[rev-vdW-DF2] MgLa₂Zn₃ (P4/mmm) (remark: doubtful: it includes the strain energy of another functional's geometry): formation energy from the elements = -0.2 eV/atom
[rVV10] C₃H₆N₈ (P1̄), under an applied pressure of 0.5 GPa: lowest optical phonon frequency at Γ (imaginary shown as negative) = 54.73 cm^-1
[PET-OMat-S (machine-learned potential)] YbSbO₄ (I4₁/amd): elastic stiffness coefficient c44 = 51.40 GPa, Poisson's ratio ν_H in the Hill approximation = 0.342, v_L (polycrystal) = 5.307 km/s, transverse acoustic velocity v_T in polycrystalline form = 2.603 km/s, Debye temperature derived from elastic moduli = 357.1 K
[r²SCAN] YZnPb (P63/mmc), -0.75% biaxial strain in the (11-20) plane: atomic volume = 24 Å³ per atom
[GW (G0W0@r²SCAN)] β-quartz germanium oxide (P6₂22): computed smallest direct gap = 6.648 eV [experiment: GeO2 (rutile, P42/mnm): band gap = 4.68 eV (10 K, optical absorption)]
[HSE] Fr₄ZnP₂ (R3̄m): m_e* = 0.23 m₀
[GGA-PBEsol] Au3Ni4In2 (C2/m): atomic volume = 15 Å³ per atom
[r²SCAN0] 2H delafossite copper(I) gallium oxide, +2% uniaxial strain parallel to [0001]: computed smallest direct gap = 4.725 eV [experiment: unstrained CuGaO2 (Pna21): band gap = 1.47 eV (powder, diffuse reflectance absorption edge)]
[MS-B86bl] CdHgGe₂P₃As (P1): strong-absorption edge at α = 10 × 10⁴ cm⁻¹ = 1.633 eV, reflectance (589 nm) = 43.26 %, 589 nm refractive index = 4.168, optical extinction coefficient at a wavelength of 589 nm = 1.636, 193 nm refractive index = 1.444, optical extinction coefficient at a wavelength of 193 nm = 2.367
[HSE] Ta2FeIr2CoAl2 (P-4m2) (remark: doubtful): formation energy from the elements = -0.8 eV/atom
[optB88-vdW] Ta₄FeCu₃ (P4/mmm) (remark: doubtful: it includes the strain energy of another functional's geometry): formation energy from the elements = 0.1 eV/atom
[HSE] SrCa₃S₄ (Cmmm): formation energy from the elements = -2.3 eV/atom
[r²SCAN] Li₂HgGeS₃Se (Cm): computed band-gap energy = 1.8 eV
[HSE] Cd3STe2 (Imm2), -1% biaxial strain in the (001) plane: computed smallest direct gap = 1.119 eV
[PET-MAD-S 1.6 (machine-learned potential)] PbGeP₂ (I4̄2d): formation energy from the elements = 0.1 eV/atom
[MS-B86bl] SrWF₆ (Fm3̄m): electronic density of states near the Fermi level (within about 0.2 eV) = 1.984 states/eV per atom
[GGA-PBEsol] Ba3SrAu2O (C2/m), -1% uniaxial strain along [010] (remark: doubtful: it relaxed to a cell whose proportions differ from the given one's by over 8%): electronic density of states near the Fermi level (within about 0.2 eV) = 0.746 states/eV per atom, energy relative to the unstrained structure = 0.501 meV per atom, stress along the uniaxial loading direction (positive for tension) = -0.394 GPa
[rev-vdW-DF2] HfTi₄Se₁₀ (P3̄m1): formation energy from the elements = -1.2 eV/atom
[MS0] Ir₃RuSe₈ (R3̄) (remark: doubtful: it includes the strain energy of another functional's geometry): formation energy from the elements = -0.2 eV/atom
[r²SCAN] cubic double perovskite barium zinc tungstate: atomic volume = 13 Å³ per atom [experiment: volume = 13.37 Å³/atom (diffraction)]
[HSE06+D3(BJ)] YAuSTe (R3̄m): computed band-gap energy = 0.6 eV
[DFT-LDA] aluminium (R3̄m): electronic density of states near the Fermi level (within about 0.2 eV) = 0.405 states/eV per atom, mean Fermi speed = 12.63 10⁵ m/s
[PBEsol+DMFT] MnCoF6 (R-3): largest persistent d-electron local moment in the paramagnet = 2.961 μB, largest instantaneous d-shell magnetic moment = 3.078 μB
[r²SCAN0] Pb₂Cu₂ZnO₂S₂ (I4/mmm): computed band-gap energy = 2.4 eV